According to DFT-PBEsol, CdSiPAs in I2_12_12_1, #24 has a ΔHf of -0.15 eV/atom.

According to DFT-PBEsol, Ga4P3Sb in I-42m, #121 has a lowest optical phonon frequency at Γ (imaginary shown as negative) of 79.73 cm⁻¹, a Tr(κL)/3 at 300 K of 29.48 W m⁻¹ K⁻¹, a lattice thermal conductivity perpendicular to the c axis at 300 K of 31.32 W m⁻¹ K⁻¹, a κL along the c axis at 300 K of 25.80 W m⁻¹ K⁻¹ and an isotropic average of the lattice thermal conductivity tensor at 300 K in the absence of isotopic disorder of 31.07 W m⁻¹ K⁻¹.

According to DFT (r2SCAN), RbFeTe2 in C2/c has a volume of 36.5 Å³ per atom.

At the AM05 level, Mn2Co3Al in Cmmm, #65 shows a net spin moment of 1.34 μ_B/atom.

According to DFT (LDA), SrYAl2 in Amm2, #38 has an average DOS within approximately ±0.2 eV of the Fermi level of 0.632 states/eV per atom and an average electron speed at the Fermi level of 3.121 10⁵ m/s.

At the hybrid DFT (HSE06) level, HgGa2SeTe3 in P1, #1 shows a mass density of 6.103 g/cm3, an avg. NN distance rNN of 2.566 Å, an a-axis lattice constant of 6.103 Å, a cell length b of 6.146 Å, a lattice parameter c of 7.198 Å and an average Ga-site bond length (4 nearest neighbors) of 2.589 Å.

At the DFT-PBEsol level, MgZn6Te7 in R3m, #160 shows an elastic tensor component C13 of 28.23 GPa, an elastic tensor component C33 of 88.32 GPa, an elastic tensor component C44 of 17.50 GPa, an isotropic Poisson ratio (VRH) of 0.307, a longitudinal acoustic velocity (polycrystalline average) of 3.742 km/s and a transverse elastic wave velocity in the polycrystal of 1.976 km/s.

At the DFT (r2SCAN) level, BaZrN2 in P4/nmm (remark: without LO-TO splitting) shows a top zone-centre optical mode of 713 cm⁻¹.

At the DFT-PBEsol level, Mg3HgZn4Se8 in P3m1, #156 shows a volume of 24.5 Å³ per atom.

According to DFT-PBEsol, Au2AgIn in P4/mmm, #123 has an average DOS within approximately ±0.2 eV of the Fermi level of 0.275 states/eV per atom, an average electron speed at the Fermi level of 11.81 10⁵ m/s, a Hill shear modulus of 19.63 GPa, a Young's modulus (Voigt–Reuss–Hill average) of 55.97 GPa, an orientationally averaged unscreened plasma frequency of 8.056 eV and an unscreened plasma energy in the basal plane of 8.085 eV.

According to DFT (r2SCAN), PtPdAgGa in Cmm2, #35 has a volume of 15.3 Å³ per atom.

According to DFT-PBEsol, nickel oxide (NiO) in R-3m, #166 has a volume of 8.7 Å³ per atom. As measured, NiO (Fm-3m) has a volume of 9.11 Å³/atom (diffraction).

According to hybrid DFT (HSE06), BaMg3La2 in P4/mmm, #123 (uniaxial strain ∥ [110]: -1.5%) has a calculated electronic band gap of 0.00 eV.

At the rVV10 level, HfZr3SeTe7 in Pm shows an average DOS within approximately ±0.4 eV of the Fermi level of 0.303 states/eV per atom, a Hill shear modulus of 19.12 GPa, a Young's modulus (Voigt–Reuss–Hill average) of 47.17 GPa and an isotropic Poisson ratio (VRH) of 0.233.

According to HSE06+D3, LaH2Br in R-3m, #166 (under 6 GPa) (remark: without LO-TO splitting) has a top zone-centre optical mode of 1225 cm⁻¹.

At the HSE03 level, Ba4Hg2BiAsSb2 in Pm, #6 shows a CBM effective mass of 0.31 m0.

According to MACE-MPA-0 (machine-learned potential), Ge6SiC in R3m, #160 (uniaxial strain ∥ [0001]: +0.5%) has a volume of 20.2 Å³ per atom.

According to DFT-PBEsol, Mn2FeSi in F-43m, #216 (remark: not the ground state; doubtful) has a Debye temperature (elastic) of 659.4 K.

At the DFT-PBEsol level, Mn3Si in Fm-3m (remark: doubtful; without LO-TO splitting) shows a top zone-centre optical mode of 366 cm⁻¹.

According to hybrid DFT (HSE06), MgIrNiGa in I-4m2 has a volume of 13.4 Å³ per atom.

According to r2SCAN-L, Ti4MoPd3 in P4/mmm has a calculated electronic band gap of 0.00 eV.

According to HSEsol, Zr2In in I4/mmm, #139 has a lowest optical phonon frequency at Γ (imaginary shown as negative) of 110.4 cm⁻¹.

At the WC level, B4P2AsSb in P-4m2, #115 shows a calculated electronic band gap of 0.62 eV.

According to DFT (LDA), Cd2STe in P-4m2, #115 (uniaxial strain ∥ [100]: +1.2%) has a volume of 28.4 Å³ per atom.